Calculated properties

Within DFT (PBEsol), gamma-MoC [P-6m2] is found to have a bulk modulus B<sub>0</sub> of 373 GPa.

cubic TiAg<sub>2</sub>In [Fm-3m] was studied in DFT (PBEsol), where its average volume per atom equals 17.5 Å3/atom.

monoclinic ordered Mg<sub>0.75</sub>Zn<sub>0.25</sub>Se [Cm] was studied in PET-OMAD-S (machine-learned potential), where its average volume per atom equals 25.2 Å3/atom.

Within DFT (r2SCAN), cubic RuCu<sub>2</sub>Al [F-43m] (keeping the NiCu<sub>2</sub>Al lattice) is found to have a mean Fermi speed of 5.828 10⁵ m/s, a direction-averaged ω<sub>p</sub> of 5.075 eV and a bulk resistivity × MFP, directional mean of 12.77 10⁻¹⁶ Ω m².

rhombohedral BAlP<sub>2</sub> [R3m] was studied in DFT (PBEsol), where its C<sub>33</sub> equals 282.6 GPa, its C<sub>44</sub> equals 61.07 GPa, its ν<sub>VRH</sub> equals 0.227, its H<sub>V</sub> (empirical estimate) equals 10.90 GPa, its longitudinal sound velocity v<sub>l</sub> (polycrystalline) equals 8.835 km/s and its transverse wave speed c<sub>T</sub> in a polycrystalline solid equals 5.250 km/s.

tetragonal RbO<sub>2</sub> [I4/mmm] was studied in MACE-MPA-0 (machine-learned potential), where its average volume per atom equals 21.0 Å3/atom. Measurements on it find a volume of 21.23 Å³/atom (diffraction).

B4 MgSe was studied in PW91 (remark: doubtful: it includes the strain energy of another functional's geometry), where its energy relative to the rock-salt phase equals -20.62 meV per atom.

D022 TiAl<sub>3</sub> (external pressure of 6 GPa) was studied in DFT (r2SCAN), where its bulk resistivity at room temperature equals 8.3 μΩ cm. When TiAl3 (I4/mmm) is measured, the resistivity is 20 μΩ cm (film, approximate value).

ε-ZrH<sub>2</sub> [I4/mmm] (external pressure of 10 GPa) was studied in DFT (PBEsol), where its average volume per atom equals 8.4 Å3/atom. As measured, ZrH2 (I4/mmm) at ambient pressure has a volume of 9.25 Å³/atom (diffraction).

NbTa2 [P-3m1] (on the lattice of NbMo2) was studied in DFT (LDA), where its density of states within about 0.2 eV of the Fermi energy equals 1.199 states/eV per atom and its mean Fermi speed equals 4.324 10⁵ m/s.

Within DFT (PBEsol), orthorhombic YScB<sub>4</sub> [Pmmm] is found to have an average volume per atom of 10.9 Å3/atom.

Within SevenNet-l3i5 (machine-learned potential), CaCuS2 [P4/mmm] is found to have a ΔH<sub>f</sub> of -1.00 eV atom⁻¹.

Within DFT (PBEsol), rutile SnO<sub>2</sub> [P4<sub>2</sub>/mnm] (+0.5% uniaxial strain parallel to [001]) is found to have a ΔE vs. the undeformed cell of 0.264 meV per atom and a stress along the uniaxial loading direction (positive for tension) of 1.469 GPa.

MgCNi3 [Pm-3m] (-1% biaxial strain in the (001) plane) was studied in DFT (PBEsol), where its average volume per atom equals 10.6 Å3/atom.

Within DFT (LDA), zinc-blende CdS [F-43m] (+1.5% biaxial strain in the (001) plane) is found to have a calculated energy gap of 0.77 eV. In the lab, unstrained CdS (zincblende, F-43m) shows a band gap of 2.4 eV (300 K, direct).

Within PET-OMat-S+D3(BJ) (machine-learned potential), ScYGaN3 [P3m1] is found to have an average volume per atom of 11.7 Å3/atom.

rock-salt KCl [Fm-3m] (at 8 GPa) was studied in DFT (PBEsol), where its C<sub>44</sub> equals 1.66 GPa and its ν<sub>VRH</sub> equals 0.383. In the lab, KCl (Fm-3m) at ambient pressure shows a Poisson's ratio of 0.28. In the lab, KCl (NaCl type, Fm-3m) at ambient pressure shows a C44 of 6.3 GPa (single crystal, 298 K).

Within PBEsol on HSE06 bands + SOC, KYS2 [R-3m] (at 2 GPa) is found to have a directionally averaged electron mobility at 300 K of 43.16 cm²/Vs, an electron mobility in the ab plane at 300 K of 47.26 cm²/Vs and an electron mobility parallel to c at 300 K of 34.98 cm²/Vs.

MoWC [Pmn21] was studied in DFT (PBEsol), where its bulk modulus B<sub>0</sub> equals 335 GPa.

orthorhombic PtSi [Pnma] was studied in DFT (PBEsol), where its average volume per atom equals 14.9 Å3/atom. When it is measured, the volume is 14.95 Å³/atom (diffraction).

Li2PdO2 [Immm] (-0.75% uniaxial strain along [010]) was studied in PBE0@PBE, where its calculated energy gap equals 3.82 eV.

D022 NbAl3 [I4/mmm] (-1% uniaxial strain along [110]) was studied in optB88-vdW, where its density of states within about 0.2 eV of the Fermi energy equals 0.126 states/eV per atom.

Within DFT (PBEsol), tetragonal Ag<sub>2</sub>InAu [P4/mmm] is found to have a density of states within about 0.2 eV of the Fermi energy of 0.286 states/eV per atom, a mean Fermi speed of 11.82 10⁵ m/s, a G<sub>Hill</sub> of 24.83 GPa, an E<sub>VRH</sub> of 69.47 GPa, a C<sub>11</sub> of 137.1 GPa and a C<sub>12</sub> of 123.0 GPa.

AlBNP [P3m1] (+0.5% uniaxial strain along [11-20]) was studied in DFT (PBEsol), where its directional harmonic mean hole mass ⟨1/m<sub>h</sub>*⟩⁻¹ equals 0.393 m_0, its G<sub>Hill</sub> equals 114.8 GPa, its E<sub>VRH</sub> equals 280.6 GPa, its ΔE vs. the undeformed cell equals 0.293 meV per atom and its stress along the uniaxial loading direction (positive for tension) equals 1.676 GPa.